TlGaSe2 (thallium gallium selenide) (I4/mcm, #140) was studied in r2SCANh, where its net magnetic moment equals 0.0 μB per atom. half-Heusler PdMgSb was studied in r2SCAN+rVV10, where its shear modulus equals 34 GPa and its Young's modulus equals 92 GPa. Within r2SCAN meta-GGA, the (10-10) face of Zr2Ge (zirconium germanide) (P-62m, #189) is found to have a surface energy of 2.0 J/m². The (110) surface of Pd7Ge (Fm-3m) was studied in r2SCAN meta-GGA, where its surface energy equals 1.6 J/m². Within r2SCAN+rVV10, CdCu2SiSe4 (I-42m, #121) is found to have a theoretical band gap of 0.8 eV. Y incorporated on the Ba sublattice in BaGe2O5 (Cmce, #64) was studied in a hydrogen-like model (on r2SCAN's band mass) (remark: a hydrogen-like estimate), where its defect's donor level by HSE06, below the conduction-band bottom equals 0.02 eV and its defect's deepest level by HSE06, from the nearer band edge equals 0.02 eV. CaMgGe2O6 (C2/c) was studied in derived from HSE06, and from the study of self-trapping (r2SCAN, with the carrier's self-interaction removed), with any spin-orbit correction, where its theoretical band gap, with any spin-orbit shift, less the depth of the self-trapped hole's level equals 3.13 eV. Within r2SCAN meta-GGA, YPd4Si2 (P42/mnm) is found to have a density of 8.33 g/cm³, an energy above competing phases of 32 meV/atom, a cohesive energy of 5.13 eV/atom and a states at Fermi level of 0.45 per eV per atom. Within r2SCAN meta-GGA, Cu32O (copper oxide) (Pm-3m, #221) (without spin polarization) is found to have a volume of 11 Å³ per atom. Bi3InO7 (C2221) was studied in r2SCAN meta-GGA, where its theoretical band gap equals 0.2 eV. When SrHfO3 (Pnma) is measured, the band gap is 6.1 eV (film, spectroscopic ellipsometry). When SrHfO3 (cubic perovskite, Pm-3m) is measured, the band gap is 6.1 eV. SrHfO3 (strontium hafnium oxide) (R-3, #148) was studied in HSE06 hybrid DFT, where its theoretical least direct gap equals 6.25 eV and its theoretical band gap with spin-orbit coupling equals 6.17 eV. Ca2CrWO6 (calcium chromium tungsten oxide) (P-1, #2) was studied in r2SCAN+U, where its net magnetic moment equals 0.0 μB per atom. Within r2SCAN+U, BaNiF4 (Cmc21) is found to have a bulk modulus of 63 GPa. PdHf14ZrO32 (palladium hafnium zirconium oxide) (P1, #1) was studied in r2SCAN meta-GGA, where its shear modulus equals 101 GPa and its Young's modulus equals 262 GPa. MgHf3N4 (magnesium hafnium nitride) (Cmmm, #65) was studied in r2SCAN meta-GGA, where its density equals 11.29 g/cm³, its energy above competing phases equals 32 meV/atom, its cohesive energy equals 6.79 eV/atom and its states at Fermi level equals 0.20 per eV per atom. Within r2SCAN meta-GGA, Ta3GeC2 (P63/mmc, #194) is found to have a net magnetic moment of 0.0 μB per atom.